rVV10 run on Cs2 Ge3 Te8 Zn1 in P2₁2₁2₁ finished: volume = 37.1 Å³/atom; vs measured: volume 35.86 Å³/atom (293 K, diffraction)
optB86b-vdW run on In1 Mn1 Ni2 in Fm3̄m finished: volume = 13.5 Å³/atom; vs measured: volume 13.96 Å³/atom (diffraction)
LDA run on As1 Gd1 in Fm3̄m finished: volume = 23.7 Å³/atom; vs measured: volume 25.08 Å³/atom (diffraction)
LDA run on CrBr3 in R-3 finished: volume = 24.3 Å³/atom; vs measured: volume 25.74 Å³/atom (diffraction)
vdW-DF-cx run on Bi2 O2 Se1 in I4/mmm finished: volume = 18.4 Å³/atom; vs measured: volume 18.49 Å³/atom (diffraction)
rVV10 run on LiBaB9O15 in R-3c finished: volume = 11.6 Å³/atom; vs measured: volume 11.37 Å³/atom (293 K, diffraction)
MACE-MPA-0 (a learned potential that was trained on PBE), at its own relaxed structure and not DFT's run on greenockite (CdS) finished: volume = 26.3 Å³/atom; vs measured: volume 25.12 Å³/atom (diffraction)
optB86b-vdW run on Au2 Tm1 in I4/mmm finished: volume = 19.9 Å³/atom; vs measured: volume 19.69 Å³/atom (diffraction)